Simulation summary

ordered Hf$_{0.5}$Ti$_{0.5}$F$_3$ (R$\bar{3}$) by r2SCAN+rVV10 -> volume 14.4 Å³/atom
FeO2 (P42/mnm) by DFT-r2SCAN -> density 4.94 g/cm³, energy above competing phases -11 meV/atom, cohesive energy 4.87 eV/atom
Gd3Al2CN3 (R3m) by DFT-r2SCAN -> bulk modulus 138 GPa
K$_2$Mn$_3$F$_{12}$ (C222) by r2SCAN+U -> energy of formation -2.79 eV/atom
half-Heusler FeTiTe by r2SCAN+rVV10 -> volume 16.5 Å³/atom
AgFeCl$_6$ (P2/m) by r2SCAN+U -> volume 25.3 Å³/atom
LiBPO4F (Cc), gap: HSE06 by the Bethe-Salpeter equation (on r2SCAN's bands) -> binding energy of the lowest singlet exciton by the Bethe-Salpeter equation 1.581 eV, height of the first bright exciton above the lowest singlet 123 meV, total oscillator strength of the first bright exciton 0.36 per nm³, best-polarised oscillator strength of the first bright exciton 1.1 per nm³, height of the lowest singlet exciton above the lowest triplet 346.7 meV
InO(OH) (Pmn2$_1$) by optB86b-vdW -> energy of formation -1.50 eV/atom
Sc$_3$AlO$_6$ (R$\bar{3}$) by DFT-PBE -> density 3.81 g/cm³, energy above competing phases -3 meV/atom, cohesive energy 6.86 eV/atom
PdAuZn$_2$ (I4/mmm) by DFT-PBE -> net moment 0.00 μB/atom
RbMnH$_3$ (P6$_3$/mmc) by DFT-r2SCAN -> volume 16.4 Å³/atom
La$_2$O$_2$Se (P$\bar{3}$m1) by DFT-r2SCAN -> share of O p in the valence edge 8 %
RbCN (Imm2), compare: mixture by DFT (LDA) -> volume in LDA 23.63 Å³ per atom, formation energy in LDA -0.235 eV per atom; vs experiment: RbCN (Fm-3m): formation enthalpy = -117 kJ/mol (298.15 K)
AgTiF6 (P21/c) by r2SCAN+U -> largest atomic moment 0.47 μB, magnetisation 0.00 T, lead of parallel spins over the best other order -65 meV per magnetic atom
KSmB$_4$O$_8$ (P2$_1$2$_1$2) by DFT-r2SCAN -> energy of formation -2.81 eV/atom
double perovskite NiMnIn$_2$O$_6$ by r2SCAN+U -> largest atomic moment 2.73 μB, magnetisation 0.56 T, lead of parallel spins over the best other order 9 meV per magnetic atom; vs experiment: ordered moment = 3 μB (for Mn, 1.5 K, neutron powder diffraction)